Calculations on Ti7N8 (P-43m) with DFT-PBEsol yield a shear modulus of 173 GPa and a Young's modulus of 424 GPa.

With DFT-r2SCAN, we obtain for quartz-type boron phosphate (P3_121) a bulk modulus of 96 GPa. In the lab, BPO4 (I-4) shows a bulk modulus of 56 GPa (powder, high-pressure X-ray diffraction).

Calculations on the (11-20) surface plane of Chevrel-phase KMo6S8 with RPBE yield an adsorption energy of H by RPBE of 0.11 eV.

With r2SCAN+rVV10, we obtain for beryllium sulfate (BeSO4) (R-3) a volume of 11.6 Å³/atom. In experiments on BeSO4 (I-4), the volume is 11.59 Å³/atom (diffraction).

With DFT-r2SCAN, we obtain for Re3TcC2 (Pmn2_1) a bulk modulus of 410 GPa.

Calculations on the (2-1-13) surface of (COS)(CO2)7 (R3) with r2SCAN+rVV10 yield a surface energy of 0.12 J/m2.

Calculations on the (102) surface plane of Lu2Si3O3N4 (P-42_1m) with DFT-r2SCAN yield a surface energy of 1.90 J/m2.

Calculations on calcite-type indium borate with DFT-r2SCAN yield a mean surface energy of the equilibrium shape of 1.00 J/m², a share of the equilibrium shape on its main form of face of 75 %, a flatness of the equilibrium shape of 1.34, an elongation of the equilibrium shape of 1, a sphericity of the equilibrium shape of 0.88 and a formation energy of a 5 nm particle of -2.198 eV per atom.

Calculations on the (10-1) surface plane of ScTa5C6 (C2/m) with DFT-r2SCAN yield a work function of 3.40 eV.

Calculations on Cs2UO4 (I4/mmm) with r2SCAN+rVV10 yield a shear modulus of 26 GPa and a Young's modulus of 67 GPa.

Calculations on K4Mg2SiAs4 (I-42m) with r2SCAN+rVV10 yield a density of 2.93 g/cm³, an energy above competing phases of 48 meV/atom and a cohesive energy of 2.90 eV/atom.

Calculations on Ba2BiAlO6 (Fm-3m) with r2SCAN+rVV10 yield a bulk modulus of 151 GPa.

Calculations on beryllium fluoride (BeF2) (P-1) with r2SCAN+rVV10 yield a density of 1.89 g/cm³, an energy above competing phases of 28 meV/atom and a cohesive energy of 5.38 eV/atom. Experimentally, BeF2 (amorphous, glass) has a density of 1.99 g/cm³. Experimentally, BeF2 (phase not stated) has a cohesive energy of 359.4 kcal/mol (experimental atomization energy per formula unit).

With DFT-HSE06, we obtain for alpha-Ga4GeO8 (C2/m) a volume of 10.9 Å³/atom. Experimentally, Ga4GeO8 (C2/m) has a volume of 10.84 Å³/atom (diffraction).

Calculations on In2GaN3 (Cmc2_1) with DFT-r2SCAN yield an energy of formation of -0.27 eV/atom.

With DFT-HSE06, we obtain for Ba3(AsO4)2 (R-3m) a theoretical least direct gap of 6.49 eV and a theoretical band gap with spin-orbit coupling of 6.27 eV.

Calculations on ordered Mg0.5Zn0.5Se0.5S0.5 (P3m1) with DFT-r2SCAN yield a density of 3.66 g/cm³, an energy above competing phases of 24 meV/atom and a cohesive energy of 3.41 eV/atom.

With DFT-r2SCAN, we obtain for the (100) surface of TaPtAl (F-43m) (remark: may be polar) a surface energy of 2.60 J/m2.

With r2SCAN+U, we obtain for Rh2MoO6 (P4_2/mnm) a shear modulus of 101 GPa and a Young's modulus of 270 GPa.

With DFT-r2SCAN, we obtain for W3CrTc8Si4 (Pm-3m) a volume of 13.8 Å³/atom.

With r2SCAN+rVV10, we obtain for La2BiO2 (Cmcm) a density of 7.38 g/cm³, an energy above competing phases of -89 meV/atom and a cohesive energy of 6.30 eV/atom.

Calculations on barium oxide (BaO) (P6_3/mmc) with DFT-r2SCAN yield a density of 5.12 g/cm³, an energy above competing phases of 42 meV/atom and a cohesive energy of 5.16 eV/atom. In the lab, BaO (Fm-3m) shows a cohesive energy of 5.04 eV per atom (with the zero-point motion left in, extrapolated to 0 K, from enthalpies of formation and atomisation). In the lab, BaO (cubic, Fm-3m) shows a density of 5.992 g/cm³ (single crystal, 298 K).

With r2SCAN+rVV10, we obtain for the (021) surface plane of BaSrBiInSeS4 (Cmc2_1) (remark: may be polar) a surface energy of 0.64 J/m2.

Calculations on NiSc6S6 (R-3) with DFT-r2SCAN (remark: the magnetic order is undecided) yield a net moment of 0.16 μB/atom.